Computed values

According to DFT-LDA, strontianite (strontium carbonate) has a bulk modulus B of 73 GPa. Experimentally, SrCO3 (Pnma) has a bulk modulus of 58 GPa (strontianite, diamond-anvil direct volume measurement).
According to r²SCAN+rVV10, Fe7C3 in Pnma has a bulk modulus B of 256 GPa. When Fe7C3 (phase not stated) is measured, the bulk modulus is 186 GPa (300 K, ferromagnetic, from 0-7 GPa compression fit, powder X-ray diffraction).
At the rVV10 level, rock-salt tantalum(IV) carbide in Fm-3m shows a bulk modulus B of 314 GPa. When it is measured, the bulk modulus is 283 GPa (rock salt, single crystal, from measured single-crystal elastic constants).
At the revPBE+D3 level, LaRu4Sb12 in Im-3 shows a bulk modulus B of 111 GPa. Measurements on it find a bulk modulus of 98 GPa.
According to MS2, tetragonal tungsten silicide has a bulk modulus B of 235 GPa. As measured, it has a bulk modulus of 222 GPa.
At the vdW-DF3-opt2 level, yttrium nickel borocarbide in I4/mmm shows a bulk modulus B of 192 GPa. Measurements on it find a bulk modulus of 200 GPa (298 K, compression under pressure).
According to GGA-PBE, alpha-calcium metal has a bulk modulus B of 17 GPa. Experimentally, it has a bulk modulus of 18.26 GPa.
According to rVV10, cubic perovskite KMnF3 in Pm-3m has a bulk modulus B of 69 GPa. In the lab, KMnF3 (Pm-3m) shows a bulk modulus of 64.9 GPa (adiabatic).
According to HSEsol, zinc telluride in F-43m has a bulk modulus B of 52 GPa. As measured, it has a bulk modulus of 52 GPa.
At the revPBE+D3 level, alunite (KAl3S2O14H6) shows a bulk modulus B of 62 GPa.
At the HSE level, chalcopyrite zinc tin diphosphide in I-42d shows a bulk modulus B of 73 GPa. Measurements on it find a bulk modulus of 69.4 GPa (chalcopyrite, 298 K).
At the r²SCAN+U level, uvarovite (Cr2Ca3Si3O12) shows a bulk modulus B of 161 GPa. When it is measured, the bulk modulus is 162 GPa (uvarovite, powder, isothermal, static compression).